First-principles data

With HSE, we obtain for a Zr atom occupying a vanadium lattice site (Zr_V) in kagome-staircase nickel orthovanadate (1 in 4) a calculated largest eigenvalue gap in the neighborhood of the Fermi level of 2.231 eV, a calculated gap between the highest occupied and lowest unoccupied levels of 0.273 eV, a total spin moment per cell of 11 μB and a largest atomic spin magnetic moment of 1.716 μB. Measurements on undoped Ni3V2O8 (Kagome staircase, Cmce) find a band gap of 2.29 eV (single crystal, 300 K, optical absorption). With r²SCAN, we obtain for a B atom occupying a Si lattice site (BSi) in ilmenite-type zinc metasilicate (space group R-3, no. 148) (1 in 8) a calculated largest eigenvalue gap in the neighborhood of the Fermi level of 4.089 eV and a calculated gap between the highest occupied and lowest unoccupied levels of 0.000 eV. With DD-r2SCANH, we obtain for NbLiTe2 (space group P6_3/mmc, no. 194) a calculated largest eigenvalue gap in the neighborhood of the Fermi level of 0.888 eV and a calculated gap between the highest occupied and lowest unoccupied levels of 0.888 eV. Calculations on a Sb atom occupying a Si lattice site (SbSi) in tetragonal silicon disulfide (1 in 8) with LAK yield a calculated largest eigenvalue gap in the neighborhood of the Fermi level of 1.313 eV and a calculated gap between the highest occupied and lowest unoccupied levels of 0.316 eV. With HSE, we obtain for a neutral Sc-on-Y antisite defect (ScY) (site 1 of 4) in ordered Y3Sc0.5Al0.5N4 (space group P2/m, no. 10) (32-atom cell) a calculated largest eigenvalue gap in the neighborhood of the Fermi level of 1.255 eV and a calculated gap between the highest occupied and lowest unoccupied levels of 1.255 eV. With MGGAC, we obtain for USrSe2O8 (space group P-1, no. 2) a calculated largest eigenvalue gap in the neighborhood of the Fermi level of 2.152 eV and a calculated gap between the highest occupied and lowest unoccupied levels of 2.152 eV. With HSE, we obtain for Cd2BeSeTe2 (space group I-4m2, no. 119) a calculated largest eigenvalue gap in the neighborhood of the Fermi level of 1.790 eV and a calculated gap between the highest occupied and lowest unoccupied levels of 1.790 eV. Calculations on nickel carbodiimide (space group Cmcm, no. 63) with GGA-PBEsol (remark: doubtful) yield a calculated largest eigenvalue gap in the neighborhood of the Fermi level of 0.363 eV and a calculated gap between the highest occupied and lowest unoccupied levels of 0.363 eV. With HSE12, we obtain for an In atom occupying a Sc lattice site (In_Sc) in scheelite-type scandium vanadate (space group I4_1/a, no. 88) (1 in 4) a calculated largest eigenvalue gap in the neighborhood of the Fermi level of 4.410 eV and a calculated gap between the highest occupied and lowest unoccupied levels of 4.410 eV. As measured, undoped ScVO4 (I41/amd) has an optical gap of 3.49 eV (77 K, lowest band of the luminescence excitation spectrum). Calculations on a Sr atom occupying a Ba lattice site (SrBa) in InOsBa2O6 (space group Fm-3m, no. 225) (1 in 8) with GGA-PBEsol (remark: not the ground state) yield a calculated largest eigenvalue gap in the neighborhood of the Fermi level of 0.207 eV and a calculated gap between the highest occupied and lowest unoccupied levels of 0.207 eV. Calculations on lead tetroxide (space group Pbam, no. 55) with DD-r2SCANH yield a calculated largest eigenvalue gap in the neighborhood of the Fermi level of 2.322 eV and a calculated gap between the highest occupied and lowest unoccupied levels of 2.322 eV. Experiment gives Pb3O4 (P42/mbc) a band gap of 2.1 eV (n-type). With HSE, we obtain for a neutral S vacancy (VS) (site 3 of 7) in ordered Mg0.5Zn0.5S0.875Se0.125 (space group P3m1, no. 156) (48-atom cell) a calculated largest eigenvalue gap in the neighborhood of the Fermi level of 2.914 eV and a calculated gap between the highest occupied and lowest unoccupied levels of 2.914 eV. With LC-ωPBE, we obtain for a neutral As-on-Ga antisite defect (AsGa) (site 2 of 3) in ordered In0.625Ga0.375As0.625Sb0.375 (space group Cm, no. 8) (48-atom cell) (remark: doubtful) a calculated largest eigenvalue gap in the neighborhood of the Fermi level of 3.674 eV and a calculated gap between the highest occupied and lowest unoccupied levels of 3.674 eV. Calculations on S substituting for Te (site 4 of 4) in Cd5ZnTe6 (space group R3) (1 in 12) with HSEsol yield a calculated largest eigenvalue gap in the neighborhood of the Fermi level of 1.442 eV and a calculated gap between the highest occupied and lowest unoccupied levels of 1.442 eV. With r2SCAN50, we obtain for a Ni atom occupying a Hg lattice site (NiHg) in cinnabar-type mercuric selenide (1 in 12) a calculated largest eigenvalue gap in the neighborhood of the Fermi level of 3.341 eV and a calculated gap between the highest occupied and lowest unoccupied levels of 3.341 eV. Experiment gives undoped HgSe (F-43m) a band gap of 0.0 eV (zero-gap material). Calculations on BaAgSbSe3 (space group P21/m) with TASK yield a calculated largest eigenvalue gap in the neighborhood of the Fermi level of 1.229 eV and a calculated gap between the highest occupied and lowest unoccupied levels of 1.229 eV. Calculations on a Zr atom occupying a Sc lattice site (ZrSc) (site 2 of 2) in AlSc2N3 (space group Pmmn, no. 59) (1 in 16) with HSE yield a calculated largest eigenvalue gap in the neighborhood of the Fermi level of 1.278 eV and a calculated gap between the highest occupied and lowest unoccupied levels of 0.000 eV. Calculations on a Hf atom occupying a Mg lattice site (HfMg) in spinel magnesium orthosilicate (1 in 8) with HSE yield a calculated largest eigenvalue gap in the neighborhood of the Fermi level of 4.838 eV and a calculated gap between the highest occupied and lowest unoccupied levels of 1.846 eV. Experiment gives undoped Mg2SiO4 (forsterite, Pnma) a band gap of 8.8 eV. With evGW0@r2SCAN, we obtain for a neutral Sc-on-Al antisite in YScAlInN4 (space group P2/m) (32-atom cell) a calculated largest eigenvalue gap in the neighborhood of the Fermi level of 2.211 eV and a calculated gap between the highest occupied and lowest unoccupied levels of 2.211 eV. Calculations on an As atom occupying a Te lattice site (AsTe) in silver gallium telluride (space group I-42d, no. 122) (6.25% As) with TASK yield a calculated largest eigenvalue gap in the neighborhood of the Fermi level of 1.115 eV and a calculated gap between the highest occupied and lowest unoccupied levels of 0.000 eV. Measurements on undoped AgGaTe2 (chalcopyrite, I-42d) find a band gap of 1.32 eV (direct). Calculations on OsSr2O6 (space group P-3, no. 147) with TM yield a calculated largest eigenvalue gap in the neighborhood of the Fermi level of 0.993 eV and a calculated gap between the highest occupied and lowest unoccupied levels of 0.993 eV. Calculations on a neutral Yb vacancy (VYb) in ytterbium borate (space group R-3c, no. 167) (40-atom cell) with TASK (remark: 4f levels left out; 4f moments left out) yield a calculated largest eigenvalue gap in the neighborhood of the Fermi level of 7.177 eV and a calculated gap between the highest occupied and lowest unoccupied levels of 0.000 eV. Calculations on a neutral P vacancy (VP) (site 3 of 7) in ordered In0.5Ga0.5P0.875As0.125 (space group P1, no. 1) (32-atom cell) with HSE yield a calculated largest eigenvalue gap in the neighborhood of the Fermi level of 0.880 eV and a calculated gap between the highest occupied and lowest unoccupied levels of 0.000 eV. Calculations on a Nb atom occupying a Si lattice site (NbSi) (site 2 of 2) in y-YDS (1 in 8) with DD-r2SCANH (remark: doubtful) yield a calculated largest eigenvalue gap in the neighborhood of the Fermi level of 4.225 eV. With SOGGA, we obtain for an Au atom occupying a Cd lattice site (AuCd) in ordered Cd0.75Hg0.25S (space group P-43m, no. 215) (1 in 12) a calculated largest eigenvalue gap in the neighborhood of the Fermi level of 0.284 eV and a calculated gap between the highest occupied and lowest unoccupied levels of 0.000 eV. Calculations on Al2Ga3N2P3 (space group I-4m2, no. 119) with r2SCAN+D4 yield a calculated largest eigenvalue gap in the neighborhood of the Fermi level of 0.376 eV and a calculated gap between the highest occupied and lowest unoccupied levels of 0.376 eV. Calculations on a neutral Al vacancy (VAl) (site 3 of 5) in Al5ScN6 (space group P3m1, no. 156) (48-atom cell) with HSE yield a calculated largest eigenvalue gap in the neighborhood of the Fermi level of 1.354 eV, a calculated gap between the highest occupied and lowest unoccupied levels of 1.354 eV, a total spin moment per cell of 3 μB and a largest atomic spin magnetic moment of 0.641 μB. Calculations on a Ge atom occupying a Si lattice site (GeSi) in Sr3SiO (space group Imma, no. 74) (1 in 8) with r²SCAN yield a calculated largest eigenvalue gap in the neighborhood of the Fermi level of 0.428 eV and a calculated gap between the highest occupied and lowest unoccupied levels of 0.428 eV. Experiment gives undoped Sr3SiO (Pnma) a band gap of 0.84 eV (powder, diffuse reflectance). With MS-B86bl, we obtain for VNbO5 (space group Pmn2_1, no. 31) a calculated largest eigenvalue gap in the neighborhood of the Fermi level of 2.050 eV and a calculated gap between the highest occupied and lowest unoccupied levels of 2.050 eV. Calculations on an Al atom occupying an In lattice site (AlIn) in chalcopyrite silver indium telluride (10% Al) with r²SCAN yield a calculated largest eigenvalue gap in the neighborhood of the Fermi level of 0.643 eV and a calculated gap between the highest occupied and lowest unoccupied levels of 0.643 eV. In experiments on undoped AgInTe2 (I-42d), the band gap is 0.99 eV (300 K, indirect, absorption). With HSE, we obtain for P substituting for In in delafossite CuInO2 (space group R-3m) (1 in 7) a calculated largest eigenvalue gap in the neighborhood of the Fermi level of 2.044 eV and a calculated gap between the highest occupied and lowest unoccupied levels of 2.044 eV. Calculations on hexagonal cadmium selenide with r²SCAN yield a calculated largest eigenvalue gap in the neighborhood of the Fermi level of 1.082 eV and a calculated gap between the highest occupied and lowest unoccupied levels of 1.082 eV. In the lab, it shows a band gap of 1.74 eV (α, 298 K).